Computed values

At the DFT (PBEsol) level, La2Ir (space group P-3m1) shows a DOS within ~0.4 eV of EF of 0.866 states/eV per atom.
At the DFT (r2SCAN) level, YCoSn (space group Pnma) shows a DOS within ~0.4 eV of EF of 0.663 states/eV per atom.
According to r²SCAN+SOC, Br at the S position (BrS) in Rh3Bi2S2 (space group I213) (1 out of 8) has a DOS within ~0.4 eV of EF of 0.535 states/eV per atom.
According to optPBE-vdW, ZnV2O4 (space group I41/amd) has a DOS within ~0.4 eV of EF of 0.588 states/eV per atom and a largest local spin magnetic moment μ_spin of 1.563 μ_B. In the lab, it shows an ordered moment of 0.65 μB (for V, 1.8 K, neutron powder diffraction).
According to vdW-DF2, Ga substituting for Ir in Nb3Ir (space group Pm-3n) (1 in 8) has a DOS within ~0.4 eV of EF of 0.843 states/eV per atom.
According to hybrid DFT (HSE06), Ni4Ag5 (space group I4/mmm) has a DOS within ~0.4 eV of EF of 0.295 states/eV per atom, a spin polarization around the Fermi energy of -25.72 % and a largest local spin magnetic moment μ_spin of 0.809 μ_B.
At the DFT (PBEsol) level, Zr4RhGe (space group I422) shows a DOS within ~0.4 eV of EF of 0.979 states/eV per atom.
According to rMS-RPBEl, neutral Al on the Au site (AlAu) (4-fold site) in Au4AlP10 (space group R3m) (supercell size: 30 atoms) has a DOS within ~0.4 eV of EF of 0.133 states/eV per atom.
At the r²SCAN+SOC level, neutral Hf on the Au site (HfAu) in Hf2ZrRhAu2Al3 (space group Amm2) (supercell size: 36 atoms) shows a DOS within ~0.4 eV of EF of 0.518 states/eV per atom.
According to HISS, BaPdP (space group P213) has a DOS within ~0.4 eV of EF of 0.336 states/eV per atom.
At the HISS level, Ca2TiPt3Si4 (space group C222) shows a DOS within ~0.4 eV of EF of 0.343 states/eV per atom.
At the r²SCAN+rVV10 level, CaMgCu2P2 (space group P-3m1) shows a DOS within ~0.4 eV of EF of 0.079 states/eV per atom.
At the DFT (r2SCAN) level, Ta3W4N7 (space group P-6m2) shows a DOS within ~0.4 eV of EF of 0.407 states/eV per atom.
At the hybrid DFT (HSE06) level, Mg4Ag3Al (space group P4/mmm) shows a DOS within ~0.4 eV of EF of 0.261 states/eV per atom.
According to hybrid DFT (HSE06), Pd substituting for Pt in Y4PtIn3 (space group P4/mmm) (1 in 4) has a DOS within ~0.4 eV of EF of 0.475 states/eV per atom.
At the SCAN level, V3Se (space group Pm-3n) shows a DOS within ~0.4 eV of EF of 0.578 states/eV per atom.
At the DFT (r2SCAN) level, C substituting for N in HfZrN (space group P3m1) (1 in 9) shows a DOS within ~0.4 eV of EF of 0.677 states/eV per atom.
At the SOGGA level, Fe6NiGaN2 (space group Fm-3m) shows a DOS within ~0.4 eV of EF of 1.109 states/eV per atom.
According to hybrid DFT (HSE06), a neutral Al vacancy (VAl) (next to 1 N) in GaAl2N2As (space group P1) (supercell size: 24 atoms) has a DOS within ~0.4 eV of EF of 0.115 states/eV per atom.
According to r²SCAN+SOC, I at the Se position (ISe) (site 1 of 2) in ScSe (space group P63/mmc) (1 out of 16) has a DOS within ~0.4 eV of EF of 0.551 states/eV per atom.
At the vdW-DF2 level, Si at the Al position (SiAl) in Co2Cu2Al (space group R-3m) (1 out of 7) (remark: doubtful: a missing or small moment may come from starting with too little spin, or none) shows a DOS within ~0.4 eV of EF of 0.871 states/eV per atom.
At the DFT (r2SCAN) level, Y at the Ba position (YBa) in BaSr2SnN (space group P2/m) (1 out of 6) shows a DOS within ~0.4 eV of EF of 0.797 states/eV per atom.
According to HSE03, Sr at the Ba position (SrBa) in Ba4Zn4N (space group I4/mmm) (1 out of 16) has a DOS within ~0.4 eV of EF of 0.652 states/eV per atom.
At the TM level, Cd substituting for Ga (site 1 of 3) in Ca2Au3InGa4 (space group P-4m2) (5% Cd) shows a DOS within ~0.4 eV of EF of 0.427 states/eV per atom.